DFT-r2SCAN gives La$_7$Pd$_2$Zn in P4/mbm an average volume per atom of 30.8 Å³/atom.
DFT-r2SCAN gives NiPd$_3$Sn$_2$ in Ibam an average volume per atom of 16.8 Å³/atom.
DFT-r2SCAN gives RbLiGd$_2$S$_4$ in Cmcm an average volume per atom of 24.6 Å³/atom.
r²SCAN+rVV10 gives MnPdTe$_6$ in R-3 an average volume per atom of 25.7 Å³/atom.
r²SCAN+rVV10 predicts that Rb$_2$Li$_2$CeS$_4$ in C2/m has an average volume per atom of 24.4 Å³/atom.
DFT-r2SCAN predicts that TiO$_2$ in P3$_1$21 has an average volume per atom of 18.0 Å³/atom. Experiment gives TiO2 (P42/mnm) a volume of 10.41 Å³/atom (diffraction).
DFT-r2SCAN gives LaPdCuGa$_2$ in I-4m2 an average volume per atom of 19.1 Å³/atom.
DFT-r2SCAN predicts that Ca$_5$MgAg$_4$ in P4/mmm has an average volume per atom of 26.2 Å³/atom.
DFT-r2SCAN predicts that TaV$_2$Ir in P4$_2$/mmc has an average volume per atom of 14.8 Å³/atom.
DFT-r2SCAN gives NaPuS4Si in P-1, No. 2 an average volume per atom of 23.6 Å³/atom.
r²SCAN+U+rVV10 predicts that CsHgCrBr6 in P312 has an average volume per atom of 36.7 Å³/atom.
DFT-r2SCAN predicts that EuIr$_2$Ge$_2$ in I4/mmm has an average volume per atom of 18.3 Å³/atom.
DFT-r2SCAN predicts that Sr$_3$Cu$_2$Cd$_2$As$_4$ in P-3m1 has an average volume per atom of 23.8 Å³/atom.
r²SCAN+rVV10 gives Rb$_3$MnSc$_3$S$_8$ in R-3m an average volume per atom of 24.5 Å³/atom.
r²SCAN+rVV10 gives RbYTe4 in P4/nbm an average volume per atom of 35.0 Å³/atom.
DFT-r2SCAN predicts that LaMg3Ag4 in R-3m has an average volume per atom of 21.4 Å³/atom.
r²SCAN+rVV10 predicts that Y8Sn3GeTe4 in R-3m has an average volume per atom of 29.2 Å³/atom.
DFT-r2SCAN predicts that Zr$_2$RhZn in Amm2 has an average volume per atom of 18.5 Å³/atom.
DFT-r2SCAN predicts that La$_8$CoRu$_2$ in C2/m has an average volume per atom of 32.0 Å³/atom.
DFT-r2SCAN predicts that BaCoZnGa2 in P4/mmm has an average volume per atom of 20.7 Å³/atom.
DFT-r2SCAN gives Y$_2$Co$_2$Ga$_3$ in C2/m an average volume per atom of 17.5 Å³/atom.
DFT-r2SCAN gives Sc$_2$Mo$_3$Si$_4$ in Pnma an average volume per atom of 15.5 Å³/atom.
DFT-r2SCAN predicts that AgRhSnS$_3$ in Cmcm has an average volume per atom of 20.9 Å³/atom.
DFT-r2SCAN gives MgAg$_2$Ga in P4/mmm an average volume per atom of 17.4 Å³/atom.
DFT-r2SCAN gives Sr5Mg4Ga4 in I4/m an average volume per atom of 29.0 Å³/atom.
DFT-r2SCAN predicts that BaSr2PbF8 in I4/mmm has an average volume per atom of 17.3 Å³/atom.
DFT-r2SCAN gives TiTa2Mn3 in P4/mmm an average volume per atom of 13.8 Å³/atom.
DFT-r2SCAN gives KIr(HF$_2$)F$_4$ in P1 an average volume per atom of 14.3 Å³/atom.
DFT-r2SCAN gives TaCo$_2$Ni in P4/mmm an average volume per atom of 11.8 Å³/atom.
DFT-r2SCAN gives La$_2$Si$_3$ in P-1 an average volume per atom of 24.2 Å³/atom.
DFT-r2SCAN predicts that Ba$_2$PtAu in Fm-3m has an average volume per atom of 29.6 Å³/atom.
DFT-r2SCAN predicts that Mg$_8$Pt$_2$Ag in Imm2 has an average volume per atom of 19.0 Å³/atom.